Simulation summary

compound  symmetry  case  observed  theory  remark  volume [A^3/atom]
AlRu4Ta  F-43m  -  -  MACE-MPA-0 (machine-learned potential)  -  15.2
AsCuGa2Te2  I-4m2  -  -  PBEsol  -  25.4
CaCdYZn  P4mm  -  -  SOGGA  -  24.1
Ge3Hf2N8Si  C2/m  -  -  r2SCAN  -  10.9
AlFeO3  Amm2  -  AlFeO3 (Pna21): volume 9.82 Å³/atom (30 K, diffraction)  HSE06  not the ground state; doubtful  10.8
InAl2NAs2  Cm  at 12 GPa  -  r2SCAN  -  17.4
FeOPdTe  P4/nmm  -  -  mBEEF  doubtful: it relaxed to a cell whose proportions differ from the given one's by over 8%  17.1
AgAl2CuMg2  C2/m  -  -  HSE06  -  17.1
CuLaPdY  F-43m  -  -  r2SCAN+D3(BJ)-ATM  -  22.6
MgTe  F-43m  -  MgTe (P63mc): volume 32.42 Å³/atom (diffraction)  r2SCAN-L  -  33.2
YZn4Zr  F-43m  -  -  HSE06  -  18.1
anatase-type O2Zr  -  biaxially strained by +2.4% in the (110) plane  unstrained O2Zr (P21/c): volume 11.88 Å³/atom (diffraction)  PBEsol  -  14.4
BaO6SSe  R3  biaxially strained by -0.8% in the (0001) plane  -  rVV10  -  21.6
ordered GaTe0.5S0.5  P6_3mc  -  -  LDA  -  24.7
hexagonal TeZn  P6_3mc  biaxially strained by +1.5% in the (10-10) plane  unstrained TeZn (P63mc): volume 27.59 Å³/atom (diffraction)  bond-order (force field)  -  27.8
BaSbAs  Amm2  at 4.5 GPa  -  PBEsol  -  28.3
Co2GeZn2  P-3m1  uniaxially strained by -2.4% along [11-20]  -  LDA  -  12.7
ZrRuNiGa  F-43m  -  -  PBEsol  -  14.5
Au3In2Sc2  R-3m  -  -  HSE12s  -  21.4
C3Mo2Nb3Ta  P3m1  -  -  PBEsol  -  13.2
Al3As3GaSb  R3m  uniaxially strained by -3.6% along [1-100]  -  PBEsol  -  23.8
InO2Rb  R-3m  uniaxially strained by +1.5% along [0001]  -  BEEF-vdW  -  16.6
Br6CaK2Pb  R3  -  -  PBEsol  -  35.6
zinc-blende CdSe  F-43m  -1.6% uniaxial strain along [111]  unstrained CdSe (P63mc): volume 28.05 Å³/atom (diffraction)  r2SCAN  -  28.7